Calculated properties

Compound & Symmetry & Case & Method & Remark & Result & measured \\
\hline
orthorhombic CaSnO$_{3}$ & - & (100)-oriented surface, 11.4 Å film & HSE06 & - & ionisation energy 7.3 eV & CaSnO3 (Pnma): ionisation energy = 8.207 eV (film, 17 nm, in situ UPS) \\
Ta3GaC & Cmcm & Mo substituting for Ta (15-fold site), 1 in 18 & r2SCAN+SOC & - & density of electronic states g(E) within roughly 0.4 eV on either side of the Fermi level 0.344 states/eV per atom & - \\
O1-NiO$_{2}$ & - & $\mathrm{Ir_{Ni}}$, 1 in 9 & rev-vdW-DF2 & - & net spin magnetisation per cell 0.909 μ_B; maximum local spin moment 0.427 μ_B & - \\
Zr$_{2}$NiCu$_{3}$Si$_{4}$ & P$\bar{4}$m2 & $\mathrm{Ag_{Cu}}$ (site 1 of 3), 1 in 12 & MACE-MPA-0 (machine-learned potential) & - & energy of substitution 1.1 eV & - \\
NbNi$_{2}$Al & P4/mmm & (110)-oriented surface, 13.7 Å film & optB88-vdW & - & vacuum work function 4.3 eV & - \\
Cd$_{2}$Zn$_{2}$Se$_{3}$Te & C2 & $\mathrm{As_{Te}}$, 1 in 4 & r2SCAN & - & energy of substitution 1.6 eV & - \\
Bi$_{2}$In$_{2}$Sb$_{2}$Te$_{9}$ & C2/m & freestanding sheet, 1 layer & r2SCAN+D3(BJ) & - & calculated minimum direct band gap 0.841 eV & - \\
LiZnCl3 & Cmc21 & sheet, 1 layer & vdW-DF3-opt2 & - & EA 3.4 eV & - \\
Ga2Al2PSb3 & Pmm2 & - & PET-OMat-S (machine-learned potential) & - & polycrystalline shear wave velocity 2.659 km/s; Debye temperature from elastic wave velocities 290.9 K & - \\
SrCa2Ir & Cmcm & (001) surface, 9.2 Å film & LDA & - & calculated band gap 0.0 eV & - \\
Ti2MoNi9 & P4/mmm & neutral Ni vacancy (site 1 of 4), 48-atom cell, from the pure elements & LDA & doubtful: it includes the strain energy of another functional's geometry & defect formation energy 1.9 eV & - \\
NbMoSn$_{2}$S$_{8}$ & Pmm2 & $\mathrm{Sb_{Sn}}$ (site 2 of 2), 1 in 4 & r2SCAN+SOC & doubtful: it includes the strain energy of another functional's geometry & energy of substitution 0.4 eV & - \\
CdZn3S3Se & Pmm2 & neutral Zn vacancy (site 3 of 3), 32-atom cell & PBEsol & doubtful: the moment doesn't fit the electron count, so bands are partly filled on this k-mesh & calculated largest energy gap near the Fermi level 1.455 eV; calculated E$_{gap}$ (HOMO-LUMO) 0.000 eV & - \\
Hf3Zr2VN6 & P4mm & neutral N vacancy (site 4 of 6), 48-atom cell, from the pure elements & r2SCAN & not the ground state & defect formation energy 3.9 eV & - \\
24R-SiC & - & $\mathrm{Re_{Si}}$ (site 6 of 8), 12.5% Re & MVS & - & net spin magnetisation per cell 0.990 μ_B; maximum local spin moment 0.730 μ_B & - \\
NbCr$_{2}$Se$_{6}$ & - & neutral $\mathrm{V_{Se}}$ (next to 2 Cr and 1 Nb) in a sheet, 27-atom cell & PBEsol & - & density of electronic states g(E) within roughly 0.4 eV on either side of the Fermi level 0.508 states/eV per atom; spin polarization near the Fermi level 22.58 %; maximum local spin moment 2.558 μ_B & - \\
ScFeIn5 & Pmmm & Ru substituting for Fe, 1 in 4 & r2SCAN & - & length of lattice vector a 4.547 Å; lattice constant b 4.547 Å; cell length c 7.371 Å; average distance from the dopant site to its 8 nearest neighbors 2.730 Å; ΔV/V (per-atom volumes) 0.148 % & - \\
V$_{4}$InC$_{2}$As & P$\bar{6}$m2 & - & PBEsol & - & density of electronic states g(E) within roughly 0.2 eV on either side of the Fermi level 0.619 states/eV per atom; Voigt–Reuss–Hill shear modulus 119.5 GPa; Young's modulus (Voigt–Reuss–Hill average) 296.2 GPa; elastic constant C$_{11}$ 331.4 GPa; elastic constant C$_{12}$ 98.99 GPa; elastic constant C$_{13}$ 131.1 GPa & - \\
Pt$_{2}$BiSe$_{3}$ & R$\bar{3}$m & neutral $\mathrm{V_{Bi}}$, 48-atom cell & LDA & - & density of electronic states g(E) within roughly 0.4 eV on either side of the Fermi level 0.407 states/eV per atom & - \\
Al$_{4}$PAs$_{2}$Sb & I$\bar{4}$2m & (100)-oriented surface, 14.4 Å film & r2SCAN+rVV10 & - & calculated minimum direct band gap 0.645 eV & - \\
TiIrZn$_{2}$ & F$\bar{4}$3m & (110)-oriented surface, 8.6 Å film & PBEsol & doubtful: the cells may differ in a second way, such as a distortion that only some of them made, so their differences needn't come from the stated change & vacuum work function 4.4 eV & - \\
ZnSiN$_{2}$ & R3m & neutral $\mathrm{Si_{Zn}}$, 28-atom cell, from the pure elements & HSE06+D3(BJ) & doubtful: it includes the strain energy of another functional's geometry & defect formation energy -0.9 eV & - \\
Mg$_{4}$Pd$_{5}$Sn$_{6}$ & Cm & $\mathrm{Al_{Mg}}$ (site 3 of 4), 1 in 12 & HSE06 & - & density of electronic states g(E) within roughly 0.4 eV on either side of the Fermi level 0.326 states/eV per atom & - \\
Si$_{5}$C & P$\bar{4}$m2 & $\mathrm{B_{C}}$, 1 in 8 & GFN1-xTB (tight binding) & - & density of electronic states g(E) within roughly 0.4 eV on either side of the Fermi level 0.119 states/eV per atom & - \\